Computed values

Be3Hg5S7Se (P3m1) by r²SCAN => atomic volume 21.8 A^3/atom
tetragonal CuIn₅ (P4/mmm, #123) by DFT-LDA => atomic volume 22.0 A^3/atom
monoclinic SrMg₂PbTe₄ (P2/m, #10) by HSE => atomic volume 30.8 A^3/atom
monoclinic SrTa₂Sb₂O₁₁ (Cm, #8) by r²SCAN => atomic volume 15.5 A^3/atom
orthorhombic KNa₂P (Pmmn, #59) by r²SCAN => atomic volume 27.8 A^3/atom
orthorhombic HfZr₇ (Immm, #71) by r²SCAN => atomic volume 23.1 A^3/atom
cubic Ti₆NiAl (Pm3̄, #200), -0.5% biaxial strain in the (001) plane by HSE => atomic volume 15.6 A^3/atom
orthorhombic ZrWTi₂Si₄ (Pmmm, #47) by PET-OMat-S (machine-learned potential) => atomic volume 15.5 A^3/atom
orthorhombic In₂SnGeGa₂S₆ (Amm2, #38) by r²SCAN => atomic volume 21.0 A^3/atom
hexagonal LuIrAl (P6̄2m, #189) by PET-OMAD-S (machine-learned potential) => atomic volume 17.9 A^3/atom
orthorhombic HfMnCoPt (Pmmm, #47), +1% biaxial strain in the (001) plane by MACE-MPA-0 (machine-learned potential) => atomic volume 14.9 A^3/atom
Cr3Si-type Nb₃Sb, +2% uniaxial strain along [001] by TPSS => atomic volume 18.7 A^3/atom; vs experiment: unstrained Nb3Sb (Pm-3n): volume 18.19 Å³/atom (diffraction)
rhombohedral Pb₃ZnS₃Se (R3m, #160) by PET-OMAD-S (machine-learned potential) => atomic volume 23.5 A^3/atom
rhombohedral RbCuF₆ (R3̄, #148) by PBEsol+D3(BJ) => atomic volume 13.9 A^3/atom
cubic ZrIrCuAl (F4̄3m, #216) by GGA-PBEsol => atomic volume 15.3 A^3/atom
rhombohedral Sn₄ZnSeTe₄ (R3m, #160) by r²SCAN => atomic volume 31.3 A^3/atom
hexagonal ScTaZn₄ (P6₃mc, #186) by HISS => atomic volume 15.7 A^3/atom
CaLaSn4 (F-43m) by MACE-MPA-0 (machine-learned potential) => atomic volume 29.3 A^3/atom
monoclinic TiZr₂S₅Se (Cm, #8) by r2SCAN+rVV10 => atomic volume 22.2 A^3/atom
triclinic C₃H₃N₇S₃ (P1̄, #2), at 4.5 GPa by r2SCAN+D3(BJ) => atomic volume 11.2 A^3/atom
rhombohedral cadmium cyanamide (R3̄m, #166) by vdW-DF3-opt1 => atomic volume 13.2 A^3/atom; vs experiment: volume 13.10 Å³/atom (diffraction)
tetragonal Sc₂TiPd (P4/mmm, #123) by GGA-PBEsol => atomic volume 18.5 A^3/atom
alpha-MgH2 (P42/mnm) by GGA-PBEsol => atomic volume 10.0 A^3/atom; vs experiment: volume 10.27 Å³/atom (diffraction)
monoclinic Zr₄SnS₁₀ (C2/m, #12) by rev-vdW-DF2 => atomic volume 22.6 A^3/atom
orthorhombic ZnMgSe₂ (Pmc2₁, #26) by r²SCAN => atomic volume 24.5 A^3/atom
orthorhombic ScVO₃ (Pnma, #62) by CHGNet 0.3.0 (machine-learned potential) => atomic volume 10.8 A^3/atom
rhombohedral CBrN (R3m, #160) by r2SCAN+D4 => atomic volume 21.7 A^3/atom
cubic krypton (Im3̄m, #229) by HSE06+D3 => atomic volume 56.5 A^3/atom
trigonal Ta₃Co₄Ag (P3m1, #156) by GGA-PBEsol => atomic volume 14.1 A^3/atom
Mg2SnZnO4 (P2/m), at 16 GPa by TM => atomic volume 10.3 A^3/atom
BaRhIrSn2 (P4/nmm) by GGA-PBEsol => atomic volume 22.8 A^3/atom
SiSe2 (C2) by r²SCAN => atomic volume 32.9 A^3/atom; vs experiment: SiSe2 (Ibam): volume 28.28 Å³/atom (diffraction)